{"compound": "TiMo2ReS8", "space_group": "P3m1", "system": "+1% biaxial strain in the (0001) plane", "method": "PBE+D3(BJ)", "cell parameter a [Å]": 3.227, "unit-cell parameter c [Å]": 23.57, "ρ_calc [g/cc]": 5.332, "mean nearest-neighbour (NN) spacing [Å]": 2.406, "d_min(Re–first shell) [Å]": 2.385, "longest Re bond length in the first coordination shell [Å]": 2.396}
{"compound": "MoCr3O8", "space_group": "Cmmm, orthorhombic", "system": "at 6 GPa", "method": "DFT-PBE", "cell parameter a [Å]": 6.326, "lattice parameter b [Å]": 6.423, "unit-cell parameter c [Å]": 5.890, "ρ_calc [g/cc]": 5.273, "mean nearest-neighbour (NN) spacing [Å]": 1.918, "d_min(O–first shell) [Å]": 1.903}
{"compound": "calcium nitride chloride", "space_group": "R-3m, rhombohedral", "system": "-2% uniaxial strain parallel to [0001]", "method": "DFT-PBEsol", "cell parameter a [Å]": 3.627, "unit-cell parameter c [Å]": 19.19, "ρ_calc [g/cc]": 2.953, "mean nearest-neighbour (NN) spacing [Å]": 2.535, "d_min(Cl–first shell) [Å]": 2.891, "longest Cl bond length in the first coordination shell [Å]": 2.891, "expt.": "unstrained Ca2NCl (R-3m): a = 3.666, c = 19.711 Å"}
{"compound": "TiNbO4", "space_group": "I-4m2", "method": "DFT-PBEsol", "cell parameter a [Å]": 3.902, "unit-cell parameter c [Å]": 9.564, "ρ_calc [g/cc]": 4.670, "mean nearest-neighbour (NN) spacing [Å]": 1.988}
{"compound": "Sr2Gd2Pd5P5", "space_group": "Cmcm, orthorhombic", "method": "PBE+U", "cell parameter a [Å]": 4.150, "lattice parameter b [Å]": 31.88, "unit-cell parameter c [Å]": 8.272}
{"compound": "TiNb2TaC4", "space_group": "P2/m, monoclinic", "method": "DFT-r2SCAN", "cell parameter a [Å]": 5.435, "lattice parameter b [Å]": 3.143, "unit-cell parameter c [Å]": 5.445, "ρ_calc [g/cc]": 8.754, "mean nearest-neighbour (NN) spacing [Å]": 2.210, "conventional unit-cell parameter β [deg]": 109.4}
{"compound": "CaPb2Zr3O9", "space_group": "Amm2, orthorhombic", "system": "+2% uniaxial strain parallel to [010]", "method": "DFT-PBEsol", "cell parameter a [Å]": 12.24, "lattice parameter b [Å]": 5.935, "unit-cell parameter c [Å]": 5.949, "ρ_calc [g/cc]": 6.702, "mean nearest-neighbour (NN) spacing [Å]": 2.084, "d_min(Pb–first shell) [Å]": 2.324}
{"compound": "Sr2InTaO6", "space_group": "Fm-3m, cubic", "method": "DFT-r2SCAN", "cell parameter a [Å]": 8.188, "ρ_calc [g/cc]": 6.861, "mean nearest-neighbour (NN) spacing [Å]": 2.173, "expt.": "a = 8.212 Å (diffraction)"}
{"compound": "TiPt2NiSi4", "space_group": "Pm, monoclinic", "system": "+2% isotropic strain within the (010) plane", "method": "DFT-PBEsol", "cell parameter a [Å]": 5.574, "lattice parameter b [Å]": 3.377, "unit-cell parameter c [Å]": 6.161, "ρ_calc [g/cc]": 8.722, "mean nearest-neighbour (NN) spacing [Å]": 2.408, "d_min(Ni–first shell) [Å]": 2.356}
{"compound": "BaHoFe2O5", "space_group": "Pmma", "method": "PBE+U", "cell parameter a [Å]": 7.879, "lattice parameter b [Å]": 3.961, "unit-cell parameter c [Å]": 7.729, "expt.": "a = 8.032, b = 3.836, c = 7.522 Å (diffraction, on the paper's own axes)"}
{"compound": "FeCo2Ni3", "space_group": "P2/m, monoclinic", "system": "+0.5% isotropic strain within the (001) plane", "method": "DFT (LDA)", "cell parameter a [Å]": 4.273, "lattice parameter b [Å]": 2.421, "unit-cell parameter c [Å]": 5.936, "ρ_calc [g/cc]": 9.463, "mean nearest-neighbour (NN) spacing [Å]": 2.401, "d_min(Co–first shell) [Å]": 2.401}
{"compound": "L12 Fe3Pd", "space_group": "Pm-3m, cubic", "system": "at 3 GPa", "method": "DFT-PBE", "cell parameter a [Å]": 3.708, "ρ_calc [g/cc]": 8.924, "mean nearest-neighbour (NN) spacing [Å]": 2.622, "mean bond length between the Pd site and its 12 nearest neighbours [Å]": 2.622, "expt.": "Fe3Pd (Pm-3m) at ambient pressure: a = 3.818 Å (diffraction)"}
{"compound": "MoVSn2Se8", "space_group": "P2/m, monoclinic", "system": "at 4 GPa", "method": "rev-vdW-DF2", "cell parameter a [Å]": 6.749, "lattice parameter b [Å]": 3.493, "unit-cell parameter c [Å]": 10.97, "ρ_calc [g/cc]": 6.534, "mean nearest-neighbour (NN) spacing [Å]": 2.537, "d_min(V–first shell) [Å]": 2.455}
{"compound": "Zr2Se3S", "space_group": "Cm", "system": "+0.5% biaxial strain in the (100) plane", "method": "PBE+D3(BJ)", "cell parameter a [Å]": 13.53, "lattice parameter b [Å]": 3.727, "unit-cell parameter c [Å]": 6.444, "ρ_calc [g/cc]": 5.245, "mean nearest-neighbour (NN) spacing [Å]": 2.617, "d_min(Zr–first shell) [Å]": 2.554}
{"compound": "hafnium zirconate", "space_group": "P21/m, monoclinic", "method": "DFT-PBEsol", "cell parameter a [Å]": 5.161, "lattice parameter b [Å]": 3.575, "unit-cell parameter c [Å]": 7.149, "ρ_calc [g/cc]": 8.403, "mean nearest-neighbour (NN) spacing [Å]": 2.069, "conventional unit-cell parameter β [deg]": 90.00}
{"compound": "InAlN2", "space_group": "P3m1, trigonal", "system": "+1.5% uniaxial strain parallel to [0001]", "method": "DFT-PBEsol", "cell parameter a [Å]": 3.305, "unit-cell parameter c [Å]": 16.50, "ρ_calc [g/cc]": 5.421, "mean nearest-neighbour (NN) spacing [Å]": 1.986, "d_min(Al–first shell) [Å]": 1.883, "longest Al bond length in the first coordination shell [Å]": 1.990}